Calculated properties

## CrAu8 (#139)
HSEsol results
density of states within about 0.2 eV of the Fermi energy: 0.238 states/eV per atom
spin polarization near the Fermi level: -8.81 %
largest single-site spin moment (m_max): 4.081 μ_B

## InGa6P5As2 (R3m)
r²SCAN results
volume: 21.7 Å³/atom

## ordered Hf0.5Ti0.5Pd3Zn2 (#139)
LDA results
calculated band gap: 0.00 eV

## K2AgSb (Cmcm)
B3PW91 results
calculated band gap: 2.14 eV

## Al2SiS (#122), [100] axis strained uniaxially by -2%
TASK results
calculated Eg^dir: 2.283 eV

## ordered Sn0.75Ge0.25O2 (#71)
r²SCAN+D3(BJ) results
remark: doubtful: it includes the strain energy of another functional's geometry
formation energy per atom: -1.88 eV atom⁻¹

## FeSi2 (Fm-3m), +1% biaxial strain in the (111) plane
HSEsol results
density of states within about 0.2 eV of the Fermi energy: 0.638 states/eV per atom
mean Fermi velocity ⟨vF⟩: 5.527 10⁵ m/s
strain energy per atom: 0.822 meV per atom
average of the two in-plane principal stresses (tension taken as positive): 1.351 GPa

## ZrRhPdAg (#47)
TPSS results
density of states within about 0.2 eV of the Fermi energy: 0.214 states/eV per atom
mean Fermi velocity ⟨vF⟩: 3.925 10⁵ m/s

## YScSeS (#8)
AM05 results
density of states within about 0.4 eV of the Fermi energy: 0.344 states/eV per atom

## MgLaCu2Al (#119)
optB88-vdW results
calculated band gap: 0.00 eV

## Cd3MgS2Te2 (R3m)
r²SCAN results
calculated Eg^dir: 0.555 eV

## AlSiS3 (P-31m)
r²SCAN+D3(BJ) results
volume: 19.4 Å³/atom

## IrPt (#123)
PBEsol results
ρ × λ parallel to the c axis: 3.534 10⁻¹⁶ Ω m²

## cobalt monosilicide (#62)
optB86b-vdW results
volume: 11.5 Å³/atom

## sodium aluminate (#122)
HISS results
calculated band gap: 6.94 eV

## ZnHfN2 (#122)
PET-OMat-S (machine-learned potential) results
compression modulus: 137 GPa

## ordered HgSe0.75Te0.25 (#25)
PBE0-1/3 results
remark: doubtful: the k-points may have missed a band edge, or a crossing of bands
calculated band gap: 0.37 eV

## ordered W0.5Mo0.5S2 (#160)
rVV10 results
lowest zone-center optical phonon frequency (negative if imaginary): 27.46 cm⁻¹

## TaTi3V2Cu2 (#25)
r²SCAN+D3(BJ) results
volume: 14.3 Å³/atom

## ordered Cd0.2Zn0.8S0.6Te0.4 (#160)
mBJ results
calculated band gap: 1.58 eV

## ordered Mg0.5Zn0.5O (#123), m/n superlattice, m = 3, n = 3
evGW@r²SCAN results
calculated band gap: 4.82 eV
measured: Mg0.5Zn0.5O (alloy, P63mc): band gap 4.5 eV (film)

## V4GaGe (#123), (001) plane strained biaxially by +1%
SevenNet-l3i5 (machine-learned potential) results
volume: 14.0 Å³/atom

## Ga2Al2N3As (#35)
PBEsol results
formation energy per atom: -0.57 eV atom⁻¹

## Na2ScCl5 (#123)
r²SCAN+D3(BJ)-ATM+SOC results
formation energy per atom: -2.14 eV atom⁻¹

## magnesium orthosilicate (#164), (0001) plane strained biaxially by +3%
PET-OMAD-S (machine-learned potential) results
strain energy per atom: 12.73 meV per atom
average of the two in-plane principal stresses (tension taken as positive): 6.099 GPa

## In3SbSe2 (#139), [110] axis strained uniaxially by +2.4%
HSE06 results
density of states within about 0.2 eV of the Fermi energy: 0.267 states/eV per atom
strain energy per atom: 3.231 meV per atom
uniaxial tensile stress (negative in compression): 1.887 GPa

## 8H-silicon carbide (#186), pressurized to 7.5 GPa
r²SCAN results
volume: 10.0 Å³/atom
measured: SiC (8-layer polytype, P63mc) at ambient pressure: volume 10.34 Å³/atom (diffraction)

## Pd2CuIn (#123)
LDA results
density of states within about 0.2 eV of the Fermi energy: 0.217 states/eV per atom
mean Fermi velocity ⟨vF⟩: 6.666 10⁵ m/s

## Pt2Co5NiGe4 (#42)
r²SCAN results
remark: doubtful
formation energy per atom: -0.09 eV atom⁻¹

## Ba2IrNiO6 (#225)
r²SCAN results
cell parameter a: 8.035 Å
ρ: 7.957 g cm⁻³
average nearest-neighbor distance: 2.138 Å

## SiAsS (P-1)
rVV10 results
calculated Eg^dir: 1.631 eV

## LiGeNO (R3m)
SevenNet-l3i5 (machine-learned potential) results
remark: without LO-TO splitting
highest phonon wavenumber at q = 0 (without LO–TO splitting): 745 cm⁻¹